{"compound": "InGaAlN₃", "space_group": "#8", "system": "uniaxial strain ∥ [100]: +2.4%", "method": "GGA-PBE", "lattice constant a [Å]": 12.53, "lattice constant b [Å]": 3.274, "lattice constant c [Å]": 7.747, "density [g/cm³]": 5.488, "mean distance to the nearest neighbour [Å]": 1.971, "shortest distance from Al to its first shell of neighbours [Å]": 1.908}
{"compound": "2H-aluminium phosphide", "experiment": "AlP (cubic, F-43m): density = 2.4 g/cm³ (300 K)", "method": "r²SCAN", "lattice constant a [Å]": 3.862, "lattice constant c [Å]": 6.346, "density [g/cm³]": 2.348, "mean distance to the nearest neighbour [Å]": 2.367}
{"compound": "WMoRu₆", "space_group": "#187", "system": "uniaxial strain ∥ [11̄00]: -2.25%", "method": "GGA-PBE", "lattice constant a [Å]": 5.417, "lattice constant c [Å]": 4.381, "density [g/cm³]": 13.03, "mean distance to the nearest neighbour [Å]": 2.696, "shortest distance from Ru to its first shell of neighbours [Å]": 2.694, "longest distance from Ru to its first shell of neighbours [Å]": 2.787}
{"compound": "LaRu₃Si₂", "space_group": "#191", "system": "uniaxial strain ∥ [0001]: +1.5%", "experiment": "unstrained LaRu3Si2 (P6/mmm): a = 5.676, c = 3.558 Å (powder XRD at room temperature)", "method": "GGA-PBE", "lattice constant a [Å]": 5.656, "lattice constant c [Å]": 3.664, "density [g/cm³]": 8.151, "mean distance to the nearest neighbour [Å]": 2.589, "shortest distance from Si to its first shell of neighbours [Å]": 2.454, "longest distance from Si to its first shell of neighbours [Å]": 2.454}
{"compound": "Co₃Ag₂Cu", "space_group": "#156", "method": "GGA-PBE", "lattice constant a [Å]": 2.672, "lattice constant c [Å]": 26.21, "density [g/cm³]": 9.342, "mean distance to the nearest neighbour [Å]": 2.557}
{"compound": "L10 AuCu", "experiment": "a = 2.8, c = 3.67 Å (X-ray diffraction); AuCu (tetra-auricupride, P4/mmm): density = 15.03 g/cm³", "method": "GGA-PBE", "lattice constant a [Å]": 2.832, "lattice constant c [Å]": 3.740, "density [g/cm³]": 14.42, "mean distance to the nearest neighbour [Å]": 2.740}
{"compound": "low-temperature 2H-barium manganite", "experiment": "a = 9.847, c = 4.808 Å (diffraction); BaMnO3 (β, hexagonal, P63/mmc): density = 6.07 g/cm³ (pycnometry)", "method": "GGA-PBEsol", "lattice constant a [Å]": 9.833, "lattice constant c [Å]": 4.892, "density [g/cm³]": 5.844, "mean distance to the nearest neighbour [Å]": 2.072, "shortest distance from Mn to another atom [Å]": 1.895}
{"compound": "Au₂PTe₃I₂", "space_group": "#6", "system": "(001) in-plane biaxial strain of -2%", "method": "GGA-PBE", "lattice constant a [Å]": 4.491, "lattice constant b [Å]": 3.987, "lattice constant c [Å]": 13.51, "density [g/cm³]": 7.290, "mean distance to the nearest neighbour [Å]": 2.799, "shortest distance from Te to its first shell of neighbours [Å]": 2.518}